DFT results

| compound | space group | system | method | remark | result | measured |
|---|---|---|---|---|---|---|
| TiMo4Al3 | I4/mmm | - | EAM (force field) | doubtful: the cell is unstable against strain in DFT | second-order elastic constant C44 42.21 GPa; Poisson's ratio νH in the Hill approximation 0.377 | - |
| Rb2Sc2F4Br3Cl | I4mm | -3% biaxial strain in the (001) plane | LDA | - | atomic volume 22.2 Å³ per atom | - |
| zinc germanium dinitride | P6_3/mmc | - | N12 | doubtful: the cell isn't fully relaxed; without LO-TO splitting | highest Γ-point phonon frequency 950 cm^-1 | ZnGeN2 (Pna21): highest zone-centre phonon 785.9 cm⁻¹ (single crystal, polarized micro-Raman) |
| In2Al2PSb3 | P3m1 | - | r2SCAN | - | mass per unit volume 4.739 g/cm^3; average nearest-neighbour interatomic distance 2.623 Å; unit-cell edge length a 4.362 Å; c-axis length 14.46 Å; average Sb-site bond length (4 nearest neighbors) 2.739 Å | - |
| HfTiNiW3 | R3m | - | LDA | - | mean density of states in a window of roughly ±0.4 eV centred on EF 1.081 states/eV per atom | - |
| IrAlS | Pmn21 | - | MS2 | - | me* 0.64 m₀ | - |
| Pb2STe | R-3m | - | r2SCAN | - | unit-cell edge length a 4.422 Å; c-axis length 43.25 Å; mass per unit volume 7.810 g/cm^3; average nearest-neighbour interatomic distance 3.099 Å | - |
| Ga5AlSb6 | P31m | - | PBEsol | - | softest optical mode frequency at q = 0 (negative if unstable) 38.27 cm^-1; Tr(κL)/3 at 300 K 23.05 W m⁻¹ K⁻¹; κph(300 K) perpendicular to the c axis 22.90 W m⁻¹ K⁻¹; c-axis lattice thermal conductivity at 300 K 23.36 W m⁻¹ K⁻¹; direction-averaged lattice contribution to the thermal conductivity at 300 K with every element isotopically pure 23.52 W m⁻¹ K⁻¹ | - |
| TiCu | Cmmm | - | r2SCAN | - | heat of formation -0.06 eV/atom | TiCu (P4/nmm): formation enthalpy -19.2 kJ/mol (powder, high-temperature calorimetry) |
| KAuSe2 | P4/mbm | - | PET-MAD-S 1.6 (machine-learned potential) | - | softest optical mode frequency at q = 0 (negative if unstable) 22.26 cm^-1 | - |
| RbLaSnBr6 | P312 | -1% equibiaxial strain in (11-20) | r2SCAN | - | average high-frequency dielectric constant 3.214; static refractive index n(0) averaged over directions 1.793 | - |
| CaPtCuGe2 | I-4m2 | - | r2SCAN | - | atomic volume 18.1 Å³ per atom | - |
| Ni3Zn | Pm-3m | constrained to the Ni3Al lattice | r2SCAN | - | calculated band gap Eg 0.00 eV | - |
| Rb2CaBrClI2 | Immm | - | rev-vdW-DF2 | - | bulk elastic modulus 17 GPa | - |
| ScPb | Cmcm | - | r2SCAN | - | softest optical mode frequency at q = 0 (negative if unstable) 39.12 cm^-1 | - |
| InGa5Sb6 | P3m1 | - | PET-OMat-S (machine-learned potential) | without LO-TO splitting | highest Γ-point phonon frequency 207 cm^-1 | - |
| MgCd2SeSTe | Cm | - | PET-OMat-S+D3(BJ) (machine-learned potential) | - | atomic volume 28.5 Å³ per atom | - |
| Be2CdZn2Te5 | R3m | - | PBEsol | - | reciprocal of the direction-averaged inverse hole effective mass 0.323 m₀ | - |
| rock-salt tin monotelluride | Fm-3m | - | r2SCAN | - | polycrystalline P-wave velocity 3.666 km/s; vt (polycrystal) 2.203 km/s; θD^el 227.9 K | longitudinal speed of sound 3.23 km/s (298 K), transverse speed of sound 1750 m/s (ultrasonic pulse echo), Debye temperature 140 K (cubic) |
| ZrTiGe2O8 | I-4 | - | HSE06+BSE | - | Eb^exc of the direct-exciton ground state 0.626 eV; lowest dipole-allowed exciton energy 3.744 eV; refractive index at 589 nm including excitonic effects 2.354 | - |
| In3Ga2B2P7 | R3m | - | PBEsol | - | softest optical mode frequency at q = 0 (negative if unstable) 37.44 cm^-1 | - |
| CoB | P63/mmc | - | r2SCAN | without LO-TO splitting | highest Γ-point phonon frequency 761 cm^-1 | - |
| lithium metaniobate | P-1 | - | PBEsol | - | average high-frequency dielectric constant 4.199; static refractive index n(0) averaged over directions 2.049 | LiNbO3 (R3c): electronic permittivity 4.5 (single crystal, at 1060 nm, square of refractive index at 1.06 um), refractive index 2.286 (single crystal, n0) |
| Au2Ag8InSb | C2/m | - | HSE06 | - | calculated band gap Eg 0.00 eV | - |